Computed values

PET-OMAD, harmonic, on a structure that the potential relaxed and DFT didn't run on tetragonal Na₃PS₄ (remark: without LO-TO splitting) finished: highest-frequency Γ mode without LO–TO splitting = 544 cm-1 [experiment: highest zone-centre phonon = 570 cm⁻¹ (powder, 100 K, Raman)]
PBE+U run on SrFe₂As₂ (strontium iron arsenide) (#139) finished: mean atomic volume = 21.4 Å^3/atom [experiment: volume = 19.04 Å³/atom (diffraction)]
optB88-vdW run on NaBrO3 (P213) finished: P-wave velocity = 4.21 km/s, S-wave velocity V_S = 2.41 km/s, Debye temperature (Θ_D) = 324 K [experiment: longitudinal speed of sound = 3.945 km/s (cubic, single crystal, 300 K, Hill average of single-crystal constants, adiabatic, ultrasonic pulse), transverse speed of sound = 2.235 km/s (cubic, single crystal, 298 K, Hill average of single-crystal constants, adiabatic, ultrasonic pulse), Debye temperature = 247 K]
PET-OMATPES (a learned potential that was trained on r2SCAN), at its own relaxed structure and not DFT's run on CeSi (Pnma) finished: mean atomic volume = 24.4 Å^3/atom [experiment: volume = 24.42 Å³/atom (diffraction)]
HSEsol run on β-Ga2O3 (C2/m) finished: clamped-ion dielectric permittivity ε(∞) = 3.59 [experiment: electronic permittivity = 3.57 (β)]
revPBE+D3 run on Ba₃GeS₅ (#62) finished: heat of formation = -1.73 eV per atom
r2SCAN+D3 run on CrC6O6 (Pnma) (remark: D3 may have made this false) finished: unit cell dimension a = 11.353 angstrom, lattice constant b = 10.815 angstrom, lattice parameter c = 6.135 angstrom [experiment: a = 11.769, b = 11.092, c = 6.332 Å (diffraction, on the paper's own axes)]
r2SCAN+rVV10 run on CsCl-type LuPd finished: unit cell dimension a = 3.399 angstrom [experiment: a = 3.415 Å (diffraction)]
vdW-DF2 run on Ag₂MoO₄ (silver molybdenum oxide) (#227) finished: mean atomic volume = 15.9 Å^3/atom [experiment: volume = 14.45 Å³/atom (298 K, diffraction)]
PBE0 run on B1 ClLi finished: clamped-ion dielectric permittivity ε(∞) = 2.83 [experiment: electronic permittivity = 2.75 (NaCl structure, 290 K)]
r2SCANh run on Al₂CuO₄ spinel finished: unit cell dimension a = 8.060 angstrom [experiment: a = 8.086 Å (partly inverse spinel, inversion parameter 0.20)]
rVV10 run on zinc-blende ZnS (F-43m) finished: heat of formation = -0.86 eV per atom [experiment: formation enthalpy = -205.2 kJ/mol (cubic, 298 K)]
optB88-vdW run on Ba2GaSe4 (P21/c) finished: heat of formation = -1.52 eV per atom
revPBE run on CaZn₂N₂ (calcium zinc nitride) (#164) finished: unit cell dimension a = 3.498 angstrom, lattice parameter c = 6.099 angstrom [experiment: a = 3.464, c = 6.01 Å (powder X-ray diffraction)]
SCAN run on fersmite (CaNb₂O₆) finished: mean atomic volume = 12.4 Å^3/atom [experiment: volume = 12.41 Å³/atom (diffraction)]
B3LYP run on chalcopyrite CuFeS₂ finished: computed VBM–CBM gap = 1.78 eV [experiment: band gap = 0.53 eV (chalcopyrite, 298 K)]
PBE0 run on As₂Cd₄I₃ (#205), geometry optimized at the r²SCAN+rVV10 level finished: computed minimum direct band gap = 2.87 eV
AM05 run on Ba₂O₁₈Te₃V₄ (#15) finished: computed VBM–CBM gap = 2.75 eV
PBE run on LiYbW2O8 (P2/c) finished: Yb spin magnetic moment m_s = 0.81 μ_B
revPBE run on uvarovite (Ca₃Cr₂O₁₂Si₃) (remark: in its own antiferromagnetic order) finished: total magnetic moment per atom = 0.00 μ_B/atom
HSEsol run on Nb3Se5Cl7 (P21/m) finished: computed VBM–CBM gap = 2.07 eV [experiment: band gap = 1.49 eV (monoclinic, 300 K)]
HSEsol run on corundum-type Mg₄O₉Ta₂ finished: highest Γ-point phonon frequency including LO-TO splitting = 840 cm-1
vdW-DF-cx run on Rb₂AgVS₄ (rubidium silver vanadium sulfide) (#70) finished: heat of formation = -1.00 eV per atom
RPBE run on spinel Fe₂O₄Zn finished: heat of formation = -1.15 eV per atom [experiment: formation enthalpy = -1171 kJ/mol (cubic)]
vdW-DF3-opt2 run on rock-salt NTi (#225) (remark: the same as its TO mode, since it is a metal in this method) finished: LO phonon frequency at Γ = 530 cm-1
revPBE+D3 run on bismuthinite (Bi₂S₃) (#62) finished: mean atomic volume = 23.6 Å^3/atom [experiment: volume = 24.91 Å³/atom (diffraction)]
r2SCAN0 run on RbCoF3 (Pm-3m) finished: Co spin magnetic moment m_s = 2.68 μ_B [experiment: RbCoF3 (phase not stated): ordered moment = 3 μB (for Co, 4.2 K)]
r2SCAN, at 300 K with vibrations run on C14 Cr₂Ti (#194) finished: mean atomic volume = 13.3 Å^3/atom [experiment: volume = 14.05 Å³/atom (diffraction)]
r2SCAN+D4 run on gamma-AgI finished: total (electronic + ionic) dielectric constant = 6.4 [experiment: static permittivity = 7 (zinc blende)]
r2SCANh run on KFeO2 (Pbca) finished: computed VBM–CBM gap = 4.19 eV
r2SCAN+rVV10 run on α-IrV (#65) finished: unit cell dimension a = 5.729 angstrom, lattice constant b = 6.707 angstrom, lattice parameter c = 2.803 angstrom [experiment: a = 5.791, b = 6.756, c = 2.796 Å (diffraction, on the paper's own axes)]
rVV10 run on rock-salt CoO (#225) finished: mean atomic volume = 9.4 Å^3/atom [experiment: volume = 9.68 Å³/atom (diffraction)]